Within PBEsol+DMFT, VCo2Ge (Fm-3m) is found to have a largest paramagnetic-state d-shell local moment at long times of 0.560 μ_B, a max. d-shell μ<sub>inst</sub> of 1.849 μ_B and a quasiparticle mass enhancement of 1.887.
Cs<sub>2</sub>Cu<sub>2</sub>CrTe<sub>4</sub> (C2/m, No. 12) was studied in HSE06, where its net magnetization equals 0.31 μ_B/atom.
ZrCuGa (P63/mmc) was studied in HSE06, where its average volume per atom equals 16.7 Å3/atom.
V<sub>3</sub>SnO<sub>8</sub> (P2, No. 3) was studied in PBEsol, where its average volume per atom equals 10.2 Å3/atom.
C<sub>28</sub>H<sub>22</sub>O<sub>2</sub>S<sub>4</sub> (P2<sub>1</sub>/c, No. 14) (at 0.5 GPa) was studied in HSE06+D3(BJ) (remark: doubtful: the cell isn't fully relaxed), where its calculated E<sub>g</sub>^dir equals 1.927 eV and its reciprocal of the direction-averaged inverse hole effective mass equals 1.349 m_e.
Within r2SCAN, Nb<sub>11</sub>Ta (Cmmm, No. 65) is found to have a c-axis lattice parameter of 6.599 Å, a density of 9.235 g/cm³ and an average nearest-neighbor distance of 2.851 Å.
Within r2SCAN, V<sub>2</sub>PdAuS<sub>4</sub> (P312, No. 149) (uniaxial [0001] strain of +0.5%) is found to have an electronic density of states near the Fermi level (within about 0.4 eV) of 0.458 states/eV per atom, an energy relative to the unstrained structure of 0.487 meV/atom and an axial stress under uniaxial loading (tensile positive) of 1.824 GPa.
Within PBEsol, W<sub>3</sub>MoSi<sub>2</sub> (Fmm2, No. 42) (uniaxial [100] strain of -1%) is found to have an electronic density of states near the Fermi level (within about 0.2 eV) of 0.623 states/eV per atom, an energy relative to the unstrained structure of 1.591 meV/atom and an axial stress under uniaxial loading (tensile positive) of -3.393 GPa.
Within EAM (force field), ZrPdAl (Imma, No. 74) is found to have a bulk modulus K of 140 GPa.
cubic CsPbBr<sub>3</sub> (uniaxial [110] strain of -0.5%) was studied in PBEsol, where its average electron effective mass equals 0.19 m_e.
Within HSE06, HfTiSi (P4/nmm, No. 129) is found to have an electronic density of states near the Fermi level (within about 0.2 eV) of 0.549 states/eV per atom.
Within PBEsol, Rb<sub>2</sub>PdH<sub>6</sub> (Fm-3m, No. 225) is found to have a Poisson's ratio (Hill) of 0.290, an isotropic aggregate V<sub>P</sub> of 2.819 km/s, a transverse elastic wave velocity in the polycrystal of 1.532 km/s and a θ<sub>D</sub>^el of 198.8 K.
ReFe<sub>2</sub>Si (Fm-3m, No. 225) was studied in PBEsol, where its net magnetization equals 0.65 μ_B/atom.
Within r2SCAN, Co<sub>4</sub>PdCu (P-6, No. 174) (at the lattice parameters of Co<sub>4</sub>NiCu) is found to have an electronic density of states near the Fermi level (within about 0.2 eV) of 0.658 states/eV per atom, a spin polarization ratio near the Fermi energy of -60.76 %, a largest on-site spin moment of 1.938 μ_B and an orbital magnetic moment of the most magnetic element of 0.074 μ_B.
Au<sub>2</sub>CdSiSe<sub>4</sub> (I-42m, No. 121) was studied in PET-MAD-S 1.6 (machine-learned potential), where its average volume per atom equals 25.1 Å3/atom.
Rb<sub>3</sub>NaAu<sub>2</sub>P<sub>2</sub> (Pm, No. 6) was studied in r2SCAN+D3(BJ) (remark: doubtful: it includes the strain energy of another functional's geometry), where its formation energy equals -0.53 eV per atom.
Ru<sub>2</sub>CuAl (P4/mmm, No. 123) was studied in PET-OMat-S (machine-learned potential), where its average volume per atom equals 13.2 Å3/atom.
YNbSe<sub>4</sub> (C2/c, No. 15) was studied in PBEsol, where its electronic density of states near the Fermi level (within about 0.4 eV) equals 0.180 states/eV per atom.
W<sub>2</sub>Mo<sub>4</sub>AlGa (P1, No. 1) was studied in HSE06 (remark: doubtful: it includes the strain energy of another functional's geometry), where its formation energy equals -0.14 eV per atom.
Cr3B4 (Immm) was studied in RPA@r2SCAN, where its formation energy equals -0.43 eV per atom. Experiment gives it a formation enthalpy of -281.2 kJ/mol, or -0.4163 eV/atom (orthorhombic, 298 K).
GdOCl (P4/nmm) was studied in LDA, where its largest on-site spin moment equals 6.886 μ_B.
Within r2SCAN, BaSnZrTiO6 (P4mm) (-1.5% biaxial strain in the (001) plane) is found to have a cell length a of 3.922 Å, a c-axis lattice parameter of 9.108 Å, a density of 5.822 g/cm³, an average nearest-neighbor distance of 2.069 Å, a shortest Ti–neighbor distance in the first coordination shell of 1.769 Å and a maximum distance from Ti to its first-shell neighbors of 2.225 Å.
Cu<sub>2</sub>HgSnSeTe<sub>3</sub> (Ama2, No. 40) was studied in HSE06 (remark: doubtful: it includes the strain energy of another functional's geometry), where its formation energy equals -0.29 eV per atom.
Within r2SCAN, Ca<sub>2</sub>In (Cmcm, No. 63) is found to have an average volume per atom of 33.0 Å3/atom. As measured, Ca2In (Pnma) has a volume of 32.53 Å³/atom (diffraction).
Within PBEsol, Ta<sub>3</sub>NbCo<sub>8</sub>Ga<sub>4</sub> (Pm-3m, No. 221) (ferromagnetic (110) planes stacked antiferromagnetically) is found to have a density of 11.41 g/cm³ and an average nearest-neighbor distance of 2.539 Å.
MnGaGe (P4/nmm, No. 129) was studied in r2SCAN, where its net magnetization equals 0.78 μ_B/atom. When it is measured, the net moment is 0.553 μB/atom (at 4.2 K, from the saturation magnetisation).
MnMo (P4/nmm, No. 129) (at the lattice parameters of MnCr) was studied in PBEsol, where its net magnetization equals 0.37 μ_B/atom.
HfCo2NiSi5 (P3m1) (-1.6% uniaxial strain along [0001]) was studied in SOGGA, where its calculated energy band gap equals 0.00 eV.
Ir<sub>12</sub>Co<sub>2</sub>Ni (I4/m, No. 87) ((001) in-plane biaxial strain of +1.6%) was studied in PBEsol, where its net magnetization equals 0.22 μ_B/atom.
FeZnTi<sub>2</sub>O<sub>6</sub> (R3, No. 146) was studied in PBEsol, where its net magnetization equals 0.40 μ_B/atom.
Within r2SCAN, SrAg<sub>3</sub> (Pnma, No. 62) is found to have a calculated energy band gap of 0.00 eV.
ZrPt6Cu (P4/mmm) (at 16 GPa) was studied in r2SCAN, where its reflectance R at λ = 589 nm equals 56.88 %, its index of refraction n for 589 nm light equals 4.331, its optical constant k at λ = 589 nm equals 3.428 and its optical constant k at λ = 193 nm equals 1.970.